DFT results

Within PET-MAD-S 1.6 (machine-learned potential), Cd2ZnTe3 (Imm2) is found to have a volume per atom of 32.8 Å³ per atom.

Experimentally, NV (Fm-3m) has a volume of 8.77 Å³/atom (diffraction). WC-type NV was studied in LDA, where its volume per atom equals 8.2 Å³ per atom.

Within r²SCAN, Th2Tl (I4/mcm) is found to have a volume per atom of 31.2 Å³ per atom.

ordered Sn0.25Si0.75O2 (Immm) (-3% (001) biaxial strain) was studied in GGA-PBE, where its volume per atom equals 8.7 Å³ per atom.

Within SevenNet-l3i5 (machine-learned potential), ZrSi5Ge6 (Cm) is found to have a formation energy of 0.08 eV per atom.

GeSi3 (R3m) (+2.4% uniaxial strain along [0001], other dimensions held) was studied in GGA-PBEsol, where its nearest-neighbor distance averaged over all atoms equals 2.385 angstrom, its min. Si–1NN distance equals 2.378 angstrom and its longest Si–X distance (X = first-shell neighbor) equals 2.443 angstrom.

C6Si5Sn (P3m1) (ε_[0001] = -1%, uniaxial) was studied in HSE06@PBE, where its calculated min. direct gap equals 3.564 eV.

InSe (I4/mcm) (uniaxial strain ∥ [001]: -3%, transverse dimensions constant) was studied in GGA-PBEsol, where its energy relative to the unstrained structure equals 6.135 meV/atom and its applied uniaxial stress (σ > 0 for tension) equals -2.514 GPa.

GeO6Si2 (C2) (-1% (001) biaxial strain) was studied in rigid-ion Morse (force field), where its volume per atom equals 13.5 Å³ per atom.

B2FeN3 (R32) (non-spin-polarized) was studied in LDA (remark: doubtful: it includes the strain energy of another functional's geometry), where its ΔE relative to the FM-initialized calculation equals 7.32 meV per Fe atom.

A sheet of CrI3 was studied in HSEsol, where its E_vac − E_CBM equals 4.24 eV.

hexagonal GaInO3 (ε_[0001] = +1.5%, uniaxial) was studied in MACE-MPA-0+D3(BJ) (machine-learned potential), where its energy relative to the unstrained structure equals 1.551 meV/atom and its applied uniaxial stress (σ > 0 for tension) equals 2.817 GPa.

Experimentally, RuSb2 (Pnnm) has a volume of 21.05 Å³/atom (diffraction). Within GGA-PBE, marcasite-type RuSb2 (Pnnm) is found to have a volume per atom of 21.9 Å³ per atom.

ordered SnS0.5Se0.5 (R-3m) (-1% (10-10) biaxial strain) was studied in LDA, where its volume per atom equals 24.1 Å³ per atom.

Within GGA-PBE, AlBIn2N4 (Pm) is found to have an electron band mass of 0.14 m_0.

Within GGA-PBEsol, W3Ru2Al3 (Pmm2) (on the lattice of Ti3Ru2Al3) is found to have a density of states N(E) averaged over approximately EF ± 0.2 eV of 0.481 states/eV per atom.